First-principles data

C₇H₈AgN₃O₄ (P-1) / r2SCAN+rVV10 / silver electric field gradient (Vzz): -19.3 ×10²¹ V/m² / electric field gradient asymmetry η at the silver nucleus: 0.43
YPdIn6 (P4/mmm) / r2SCAN / smallest indium–indium separation d_min: 2.71 angstrom / nearest-neighbour bond length d(Pd–In): 2.76 angstrom / nearest-neighbour bond length d(Y–In): 3.47 angstrom
SrMgSi (Pnma) / r2SCAN / energy separation between the two highest valence bands: 0.00 eV
YNiSn₃ (I4mm) / r2SCAN / L* value: 83 / CIELAB a*: 2 / b*: 4 / chroma C*: 4
manganous phosphate (Mn₃(PO₄)₂) (P-1) / r2SCAN+U / average Mn Bader charge: 1.59 e / average P Bader charge: 3.87 e / average O Bader charge: -1.56 e
Zn₂Ga₂Sn (I4/mmm) / r2SCAN / average volume of zinc atoms by Bader partitioning: 16.1 Å^3 / average volume of gallium atoms by Bader partitioning: 18.5 Å^3 / average volume of tin atoms by Bader partitioning: 25.2 Å^3
BaSrNb4O12 (P4/mmm) / HSE06 / theoretical band gap with SOC: 2.72 eV [expt.: Sr0.5Ba0.5Nb2O6 (tetragonal tungsten bronze, P4bm): band gap 3.26 eV (ceramic, spectroscopic ellipsometry)]
FePO4 (C2221) / r2SCAN+U / energy above the convex hull: 27 meV atom⁻¹ / mass density: 2.70 g/cc [expt.: FePO4 (α, trigonal, P3121): density 3.05 g/cm³ (298 K, average of several determinations, X-ray crystal structure)]
Ca2Ir5InSi2 (P4/mbm) / r2SCAN / average Ca Bader charge: 1.38 e / average Ir Bader charge: -1.24 e / average In Bader charge: 0.66 e / average Si Bader charge: 1.38 e
Cs₂CoAt₄ (P2₁/m) / r2SCAN+rVV10 / average volume of cesium atoms by Bader partitioning: 41.4 Å^3 / average volume of cobalt atoms by Bader partitioning: 16.5 Å^3 / average volume of astatine atoms by Bader partitioning: 58.4 Å^3
SrNiCo₂F₈ (P2/m) / r2SCAN+U / energy above the convex hull: 75 meV atom⁻¹ / mass density: 4.40 g/cc
Rb₃Au₇ (Cmmm) / r2SCAN / σ_abs/V for a small spherical nanoparticle in water at λ = 400–700 nm: 18 μm²/μm³ / σ_abs/V for a small spherical nanoparticle in water at λ = 700–1350 nm: 12 μm²/μm³
Cs4Bi2O5 (Cm) / r2SCAN+rVV10 / electron DOS effective mass: 3.4 m_e / effective conduction band density of states (300 K): 1.6e+20 per cm³ / ΔE to next CB: 0.31 eV / hole mass: 7.8 m_e / DOS effective mass m*_DOS (holes): 12 m_e / NV (300 K): 1e+21 per cm³
SrCd₂Ge₂ (I4/mmm) / r2SCAN / C11: 99.7 GPa / C12: 19.0 GPa / C13: 43.9 GPa / C33: 75.7 GPa / C44: 10.5 GPa / C66: 17.1 GPa
La₈Zn₂Al (C2/m) / r2SCAN / σ_abs/V for a small spherical nanoparticle in water at λ = 400–700 nm: 15 μm²/μm³ / σ_abs/V for a small spherical nanoparticle in water at λ = 700–1350 nm: 3.8 μm²/μm³
Zr₃Co₂Zn₉ (Immm) / r2SCAN / average Zr Bader charge: 1.47 e / average Co Bader charge: -0.47 e / average Zn Bader charge: -0.38 e